Simulation summary

[r2SCAN+rVV10] Mg2Ga2Se4S in P-3m1, at 600 K: frequency at which the normalised accumulated lattice thermal conductivity reaches 50% = 54 cm^-1, frequency at which the normalised accumulated lattice thermal conductivity reaches 90% = 108 cm^-1
[DFT-r2SCAN] Cu2MgIn2S5 in Cm: root-mean-square displacement of Cu along one axis at 298 K = 0.137 Å, root-mean-square displacement of Mg along one axis at 298 K = 0.115 Å, root-mean-square displacement of In along one axis at 298 K = 0.107 Å, root-mean-square displacement of S along one axis at 298 K = 0.104 Å
[HSE06 with spin–orbit coupling] Sr3CaHf4O12 in Pm, conduction electrons: maximum power factor per unit relaxation time (PF/τ) for Seebeck magnitudes ≥ 100 μV/K at 300 K = 5.7 ×10¹⁰ W/(m K² s), maximum power factor per unit relaxation time (PF/τ) for Seebeck magnitudes ≥ 100 μV/K at 600 K = 27 ×10¹⁰ W/(m K² s)
[HSE06 with spin–orbit coupling] AgBi2S3Cl in P21/m: conductivity-to-relaxation-time ratio (undoped, most conductive direction, 600 K) = 0.00016 ×10¹⁸ per Ω m s, conductivity-to-relaxation-time ratio (undoped, most conductive direction, 900 K) = 0.013 ×10¹⁸ per Ω m s, second-largest eigenvalue of the σ/τ tensor at zero doping and 600 K = 9.6e-05 ×10¹⁸ per Ω m s, second-largest eigenvalue of the σ/τ tensor at zero doping and 900 K = 0.0079 ×10¹⁸ per Ω m s, undoped electrical conductivity normalised by relaxation time τ (third principal axis, 600 K) = 7e-05 ×10¹⁸ per Ω m s, undoped electrical conductivity normalised by relaxation time τ (third principal axis, 900 K) = 0.0053 ×10¹⁸ per Ω m s
[HSE06 with spin–orbit coupling] Hf2TiO6 in P42/mnm, conduction electrons: thermoelectric power at 300 K and a carrier density of 1e+18 cm⁻³ = -772 μV/K, thermoelectric power at 300 K and a carrier density of 1e+19 cm⁻³ = -574 μV/K, thermoelectric power at 300 K and a carrier density of 1e+20 cm⁻³ = -377 μV/K, thermoelectric power at 300 K and a carrier density of 1e+21 cm⁻³ = -190 μV/K
[r2SCAN+rVV10] PtSe4 in P21/c, at 600 K (remark: metallic, and in good metals electrons carry most of the heat; the lattice part leaves out scattering by electrons, so may be too high): κ_L along a = 0.67 W m-1 K-1, LTC along the b-axis = 4.2 W m-1 K-1, κ_lat (c axis) = 3.0 W m-1 K-1
[DFT-HSE06] AlRhO3 in P63/mmc: ε_∞ = 4.86, refractive index = 2.20, optical birefringence = 0.388, reflectivity below the band gap = 0.141, electronic dipole polarizability = 6.64 Å³ per formula unit
[HSE06 with spin–orbit coupling] CoSc7Br12 in R-3 (remark: The electrons are so heavy that they may hop rather than move in bands, which the calculation assumes): a-axis electrical conductivity per relaxation time σ/τ of the undoped material at 300 K = 3.3e-05 ×10¹⁸ per Ω m s, a-axis electrical conductivity per relaxation time σ/τ of the undoped material at 600 K = 0.024 ×10¹⁸ per Ω m s, a-axis electrical conductivity per relaxation time σ/τ of the undoped material at 900 K = 0.21 ×10¹⁸ per Ω m s, undoped conductivity σ along lattice vector c divided by scattering time τ at 300 K = 3.8e-05 ×10¹⁸ per Ω m s, undoped conductivity σ along lattice vector c divided by scattering time τ at 600 K = 0.027 ×10¹⁸ per Ω m s, undoped conductivity σ along lattice vector c divided by scattering time τ at 900 K = 0.24 ×10¹⁸ per Ω m s
[r2SCAN+rVV10] SnS2 in R-3m: centroid of the Sn-projected phonon DOS = 138 cm^-1, centroid of the S-projected phonon DOS = 250 cm^-1
[DFT-r2SCAN] B2 MgAg in Pm-3m: electron-phonon resistivity at 300 K = 3.8 μΩ cm [expt.: resistivity = 4.873 μΩ cm]
[DFT-r2SCAN] La3PdGa5O14 in P321: strongest infrared line wavenumber = 652 cm^-1, IR intensity of the most intense mode = 1614 km/mol, combined IR intensity of all vibrational modes = 15633 km/mol, maximum polar LO phonon wavenumber = 755 cm^-1
[DFT-r2SCAN] ZnCN2 in I-42d (remark: signs depend on the cell's orientation): electronic EO coefficient r63^el = 0.12 pm/V, electronic EO coefficient r41^el = 0.08 pm/V
[DFT-r2SCAN] Ag5F7 in P-1: magnetic moment per atom = 0.00 μB per atom
[r2SCAN+U] Ba4Mn3ZrO12 in R-3m: formation energy per atom = -2.85 eV atom⁻¹
[DFT-r2SCAN] Sr3Ge2O7 in I4/mmm: dominant Raman mode frequency = 606 cm^-1, area fraction of the most intense Raman line in per cent = 44, Raman scattering efficiency S of the strongest mode = 79 ×10⁻⁹ per cm per sr, differential Raman cross section per unit volume summed over all lines = 180 ×10⁻⁹ per cm per sr, average electronic contribution to the dielectric constant = 3.92
[DFT-HSE06] brizziite (NaSbO3): ε_∞ = 3.01, refractive index = 1.74, optical birefringence = 0.198, reflectivity below the band gap = 0.072, electronic dipole polarizability = 6.21 Å³ per formula unit [expt.: refractive index = 1.75 (powder, commercial grade, about 95% pure), size of the birefringence = 0.21 (at 589 nm, optically negative, rotary compensator)]
[r2SCAN+U] Ba4NiO6 in R-3c: hole Fröhlich coupling constant = 3.12, hole polaron stabilization energy = 145 meV, h⁺ polaron eff. mass = 2.8 m₀, averaged LO-phonon energy E_LO = 45 meV
[r2SCAN+U] orthorhombic ErCrO3: highest lattice vibrational frequency = 710 cm^-1, average phonon frequency = 368 cm^-1, T_D derived from the average phonon frequency = 706 K, largest gap in the phonon spectrum = 80 cm^-1, zero-point energy = 68.4 meV atom⁻¹, c_v at 298 K = 0.352 J/g·K
[DFT-r2SCAN] KSmPdO3 in C2/m, at 300 K: lattice thermal conductivity = 4.0 W m-1 K-1, κ_lat without phonon-isotope scattering = 4.1 W m-1 K-1, phonon thermal conductivity for a grain size of 100 nm = 2.8 W m-1 K-1, thermal diffusivity of the lattice = 1.8 mm²/s, isochoric heat capacity per unit volume = 2.30 MJ/(m³ K), specific-heat-weighted anharmonic phonon linewidth in percent of frequency = 4.0
[r2SCAN+rVV10] Ba3Sb2 in P-3m1, at 300 K: percentage ratio of third-order to harmonic forces under classical thermal sampling = 20, percent of heat-carrying phonon scattering due to four-phonon processes = 11, percentage of lattice thermal conductivity from wave-like tunnelling = 7
[DFT-r2SCAN] CaSc2O4 in Fd-3m, at 300 K: lattice thermal conductivity = 14 W m-1 K-1, κ_lat without phonon-isotope scattering = 14 W m-1 K-1, phonon thermal conductivity for a grain size of 100 nm = 8.2 W m-1 K-1, thermal diffusivity of the lattice = 5.6 mm²/s, isochoric heat capacity per unit volume = 2.43 MJ/(m³ K), specific-heat-weighted anharmonic phonon linewidth in percent of frequency = 1.7
[DFT-r2SCAN] BaTa2O6 in P-31m: nearest-neighbour Ta–O distance = 1.99 Å, nearest-neighbour Ba–O distance = 2.73 Å
[r2SCAN+U] Ba4Mn3TiO12 in R-3m, at 300 K: lattice thermal conductivity = 5.2 W m-1 K-1, κ_lat without phonon-isotope scattering = 5.2 W m-1 K-1, phonon thermal conductivity for a grain size of 100 nm = 3.6 W m-1 K-1, thermal diffusivity of the lattice = 2.0 mm²/s, isochoric heat capacity per unit volume = 2.54 MJ/(m³ K), specific-heat-weighted anharmonic phonon linewidth in percent of frequency = 1.9
[r2SCAN+U and HSE06] CrAsO4 in Imma: ε(0) = 7.0